{"compound": "Ba3In2O6", "space_group": "I4/mmm", "method": "r2SCAN+rVV10", "D_calc [g/cc]": 6.49, "decomposition energy ΔE_d (compound minus competing phases) [meV/atom]": -20, "cohesion energy [eV atom⁻¹]": 5.12}
{"compound": "tetragonal LiV₂F₆", "space_group": "No. 136", "method": "r²SCAN", "largest site-resolved magnetic moment [μB]": 1.91, "μ_0M [T]": 0.58, "abs((N_↑ − N_↓)/(N_↑ + N_↓)) at E_F [%]": 100, "ferromagnetic stabilization energy relative to the lowest competing magnetic order [meV per magnetic atom]": 14}
{"compound": "NaCa2Si3O8(OH)", "space_group": "P-1", "method": "r²SCAN", "D_calc [g/cc]": 2.88, "decomposition energy ΔE_d (compound minus competing phases) [meV/atom]": -21, "cohesion energy [eV atom⁻¹]": 5.88, "expt.": "density 2.9 g/cm³ (pectolite)"}
{"compound": "rhombohedral Li₆Cu₇", "space_group": "No. 166", "system": "(0001) surface", "method": "r²SCAN", "remark": "on (0001), O next to Li, H to Cu", "r2SCAN dissociative adsorption energy of H₂O (adjacent fragments) [eV]": -2.71}
{"compound": "SrNi2Zn", "space_group": "Pmma", "method": "RPA on RPBE's orbitals, for r2SCAN's lowest face", "surface energy in the random phase approximation [J/m2]": 0.59}
{"compound": "trigonal SrSiTeO₆", "space_group": "No. 149", "method": "r²SCAN", "bulk modulus [GPa]": 122}
{"compound": "rhombohedral KLaSe₂", "space_group": "No. 166", "method": "the study of doping limits (r2SCAN, against HSE06's band edges)", "n-type doping limit below the conduction band minimum [eV]": -0.34, "p-type Fermi-level pinning energy above the valence-band maximum [eV]": 0.51}
{"compound": "triclinic Ga₂GeO₅", "space_group": "No. 2", "method": "r2SCAN+rVV10", "shear modulus of elasticity [GPa]": 87, "Young modulus [GPa]": 221}
{"compound": "monoclinic Ag₄CdGe₂S₇", "space_group": "No. 9", "method": "r²SCAN", "E_form [eV atom⁻¹]": -0.4}
{"compound": "tetragonal EuGdCuO₄", "space_group": "No. 107", "method": "r2SCAN+U+rVV10", "D_calc [g/cc]": 8.16, "decomposition energy ΔE_d (compound minus competing phases) [meV/atom]": -1}
{"compound": "α-hexacelsian (BaAl₂Si₂O₈)", "method": "r²SCAN", "V/N [Å3/atom]": 15, "expt.": "BaAl2Si2O8 (P21/c): volume 14.35 Å³/atom (diffraction)"}
{"compound": "monoclinic Ba₃Bi₂(PO₄)₄", "space_group": "No. 15", "method": "HSE", "E_form [eV atom⁻¹]": -2.5}
{"compound": "Fe3PtN", "space_group": "Pm-3m", "system": "(110) surface", "method": "r²SCAN", "surface energy σ [J/m2]": 2.0}
{"compound": "monoclinic Ba₂B₂O₅", "space_group": "No. 14", "method": "r²SCAN", "V/N [Å3/atom]": 16}
{"compound": "LaRhS3", "space_group": "Pnma", "system": "(104) surface", "method": "r²SCAN", "remark": "perhaps lowered by a distortion", "surface energy σ [J/m2]": 1.0}
{"compound": "monoclinic Cu₂GaAlO₄", "space_group": "No. 10", "method": "r²SCAN", "E_form [eV atom⁻¹]": -1.9}
{"compound": "CdGa2SnAs4", "space_group": "I-42m", "method": "HSE06+D3", "E_form [eV atom⁻¹]": -0.3}
{"compound": "monazite-type CaSO4", "space_group": "P21/c", "method": "r²SCAN", "ε_elec from r2SCAN": 2.72, "expt.": "CaSO4 (anhydrite, Cmcm): electronic permittivity 2.5 (polycrystal, at optical frequencies)"}
{"compound": "cubic NaAg₃HfS₄", "space_group": "No. 215", "method": "HSE", "calculated minimum direct energy gap [eV]": 2.97, "D_calc [g/cc]": 4.66, "decomposition energy ΔE_d (compound minus competing phases) [meV/atom]": 21}
{"compound": "hexagonal Hf₂Si", "space_group": "No. 194", "method": "r²SCAN", "elongation of the equilibrium crystal habit": 1.05, "Wulff shape flatness": 1, "relative area of the most exposed facet family in the Wulff construction [%]": 43, "Wulff-averaged surface energy [J/m2]": 1.832, "formation energy of a 5 nm nanoparticle [eV atom⁻¹]": -0.228, "sphericity of the Wulff shape": 0.95}
{"compound": "triclinic Sm₁₁Y₅O₂₄", "space_group": "No. 1", "method": "DD-r2SCANH", "remark": "4f levels left out", "difference between the lowest direct and fundamental band gaps (E_dir − E_g) in DD-r2SCANH [eV]": 0.04}
{"compound": "monoclinic Y₂IrGe", "space_group": "No. 11", "method": "r²SCAN", "shear modulus of elasticity [GPa]": 31, "Young modulus [GPa]": 83}
{"compound": "hexagonal LaHCl₂", "space_group": "No. 194", "method": "r2SCAN+rVV10", "V/N [Å3/atom]": 23}
{"compound": "rhombohedral Zr₃₅Ti₃₆FeAl₃₆", "space_group": "No. 166", "method": "r²SCAN", "remark": "the magnetic order is undecided", "net magnetization [Bohr magnetons per atom]": 0.0}